First-principles data

According to LDA, Se (P3₁21, No. 152) has a polycrystalline shear modulus in the Voigt-Reuss-Hill approximation of 26.29 GPa, an aggregate Young's modulus Y (VRH) of 64.43 GPa, a second-order elastic constant C11 of 53.51 GPa, a second-order elastic constant C12 of 15.18 GPa and a second-order elastic constant C13 of 34.99 GPa. Measurements on it find a shear modulus of 6.46 GPa (gray), a Young's modulus of 23.4 GPa (hexagonal, isotropic average from single-crystal elastic constants, ultrasonics), a C11 of 18.7 GPa (hexagonal, single crystal, 300 K), a C12 of 7.1 GPa (hexagonal, single crystal, 300 K) and a C13 of 20.2 GPa (at room temperature, on a single crystal).